DFT results

Within HSE06, NaY(CO3)2 [R-3] is found to have a calculated energy gap of 6.52 eV. Within HSE06, Rb2LiAgCl6 [I4/mmm] is found to have a calculated energy gap of 1.04 eV. CsTlHgF6 [P312] was studied in HSE06, where its calculated energy gap equals 4.30 eV. Experimentally, Cd3As2 (I41/acd) has an optical gap of 0.08 eV (5 K, infrared reflectivity). Cd3As2 [I-42d] was studied in HSE06, where its calculated energy gap equals 0.00 eV. Y2Mg6S9 [P-31m] was studied in DD-r²SCANH with spin-orbit coupling, where its calculated energy gap equals 3.88 eV. Na3CrO4 [I-42m] was studied in r²SCAN+U, where its calculated energy gap equals 0.49 eV. Pb(OH)4 [Pc] was studied in HSE06, where its calculated energy gap equals 2.98 eV. I-Cu2WSe4 was studied in HSE06, where its calculated energy gap equals 1.96 eV. Within r²SCAN+rVV10, KInS2 [R-3m] is found to have a calculated energy gap of 2.54 eV. Within r2SCAN, KBaNbO4 [C2/m] is found to have a calculated energy gap of 4.75 eV. Within evGW0, BOF [Pca21] is found to have a calculated energy gap of 13.53 eV. Within HSE06, LaYbAlO4 [I4mm] is found to have a calculated energy gap of 0.99 eV. Re2Os5B4 [R3m] was studied in PBE, where its calculated energy gap equals 0.00 eV. Within r2SCAN, OsO2F [Imma] is found to have a calculated energy gap of 0.00 eV. LaBiO2I2 [P4mm] was studied in r²SCAN+rVV10, where its calculated energy gap equals 1.90 eV. AgPb2BiTe4 [Cmmm] was studied in r²SCAN+rVV10, where its calculated energy gap equals 0.00 eV.